{"formula": "δ-HAlO2", "sg": "Pmn21, #31", "experimental value": "volume = 7.05 Å³/atom (diffraction)", "xc": "WC", "volume [A^3/atom]": 7.0}
{"formula": "W2MoC3", "sg": "P-6m2, #187", "xc": "DFT (PBE)", "volume [A^3/atom]": 10.5}
{"formula": "zinc-blende BN", "experimental value": "volume = 5.91 Å³/atom (diffraction)", "xc": "DFT (PBE)", "volume [A^3/atom]": 6.0}
{"formula": "α-LiAlO2", "experimental value": "LiAlO2 (P41212): volume = 10.43 Å³/atom (345 K, diffraction)", "xc": "rSCAN", "volume [A^3/atom]": 7.9}
{"formula": "NbMoSi4", "sg": "Cmmm, #65", "xc": "DFT-LDA", "volume [A^3/atom]": 13.8}
{"formula": "HfZrN2", "sg": "P4/mmm, #123", "xc": "r2SCAN meta-GGA", "volume [A^3/atom]": 11.8}
{"formula": "Be", "sg": "P63/mmc", "experimental value": "volume = 8.11 Å³/atom (diffraction)", "xc": "DFT (PBE)", "volume [A^3/atom]": 7.9}
{"formula": "AlAs", "experimental value": "volume = 22.67 Å³/atom (diffraction)", "xc": "GFN1-xTB (tight binding)", "volume [A^3/atom]": 21.7}
{"formula": "LaYS2", "sg": "P4/mmm, #123", "xc": "PET-OMAD-S (machine-learned potential)", "volume [A^3/atom]": 22.5}
{"formula": "cubic SrF2", "case": "-1.6% equibiaxial strain in (001)", "experimental value": "unstrained SrF2 (Fm-3m): volume = 15.54 Å³/atom (diffraction)", "xc": "PBE+D3(BJ)", "volume [A^3/atom]": 16.0}
{"formula": "δ-TiCu", "sg": "P4/mmm", "experimental value": "volume = 14.08 Å³/atom (diffraction)", "xc": "MACE-MPA-0 (machine-learned potential)", "volume [A^3/atom]": 14.4}
{"formula": "Hf3ZrN4", "sg": "Pm-3m, #221", "xc": "PET-OMAD-S (machine-learned potential)", "volume [A^3/atom]": 11.5}
{"formula": "Hf3TiH8", "sg": "I4/mmm, #139", "xc": "DFT-LDA", "volume [A^3/atom]": 8.0}
{"formula": "B3 BeSe", "case": "+2.4% strain applied along the [110] axis", "xc": "GFN1-xTB (tight binding)", "volume [A^3/atom]": 17.3}
{"formula": "Heusler ScPd2Sn", "sg": "Fm-3m", "experimental value": "volume = 17.19 Å³/atom (diffraction)", "xc": "DFT-LDA", "volume [A^3/atom]": 16.6}
{"formula": "CuAu-ordered InGaP2", "case": "-1% equibiaxial strain in (001)", "xc": "MACE-MPA-0 (machine-learned potential)", "volume [A^3/atom]": 23.6}
{"formula": "D022 TiAl3", "case": "-2% strain applied along the [110] axis", "xc": "DFT (PBE)", "volume [A^3/atom]": 15.7}
{"formula": "CdZnS2", "sg": "P-4m2, #115", "xc": "DFT (PBEsol)", "volume [A^3/atom]": 21.9}
{"formula": "δ-TiH2", "case": "external pressure of 6 GPa", "experimental value": "TiH2 (Fm-3m) at ambient pressure: volume = 7.42 Å³/atom (diffraction)", "xc": "PET-OMAD-S (machine-learned potential)", "volume [A^3/atom]": 6.7}
{"formula": "Sn3PbSe4", "sg": "Pm-3m, #221", "xc": "r2SCAN+rVV10", "volume [A^3/atom]": 27.2}
{"formula": "TaAlN2", "sg": "P3m1, #156", "xc": "MACE-MPA-0 (machine-learned potential)", "volume [A^3/atom]": 11.8}
{"formula": "wurtzite CdTe", "sg": "P63mc, #186", "experimental value": "CdTe (F-43m): volume = 34.01 Å³/atom (diffraction)", "xc": "DFT (PBEsol)", "volume [A^3/atom]": 34.2}
{"formula": "GaN", "experimental value": "volume = 11.52 Å³/atom (diffraction)", "xc": "DFT (PBE)", "volume [A^3/atom]": 12.2}
{"formula": "rhombohedral Sb", "case": "+1% equibiaxial strain in (10-10)", "experimental value": "unstrained Sb (R-3m): volume = 30.21 Å³/atom (299 K, diffraction)", "xc": "r2SCAN meta-GGA", "volume [A^3/atom]": 32.0}
{"formula": "hexagonal close-packed Y", "case": "external pressure of 4 GPa", "experimental value": "Y (P63/mmc) at ambient pressure: volume = 33.01 Å³/atom (diffraction)", "xc": "DFT (PBEsol)", "volume [A^3/atom]": 28.7}
{"formula": "TaAl", "sg": "P-3m1, #164", "xc": "DFT (PBE)", "volume [A^3/atom]": 17.4}
{"formula": "A15 V3Sb", "experimental value": "volume = 15.07 Å³/atom (diffraction)", "xc": "LAK", "volume [A^3/atom]": 15.3}
{"formula": "rhombohedral KNbO3", "sg": "R3m", "experimental value": "KNbO3 (P4mm): volume = 12.98 Å³/atom (diffraction)", "xc": "DFT (PBEsol)", "volume [A^3/atom]": 12.8}
{"formula": "Hf2ZrC2N", "sg": "I4mm, #107", "xc": "DFT (PBEsol)", "volume [A^3/atom]": 12.1}
{"formula": "ScAgSn", "sg": "F-43m, #216", "experimental value": "ScAgSn (P-62m): volume = 20.94 Å³/atom (293 K, diffraction)", "xc": "DFT (PBEsol)", "volume [A^3/atom]": 22.1}
{"formula": "Ag3Sn", "sg": "Pm-3m, #221", "experimental value": "Ag3Sn (Pmmn): volume = 18.49 Å³/atom (diffraction)", "xc": "BLYP", "volume [A^3/atom]": 21.3}
{"formula": "CaO", "experimental value": "volume = 13.97 Å³/atom (293 K, diffraction)", "xc": "PW91", "volume [A^3/atom]": 14.1}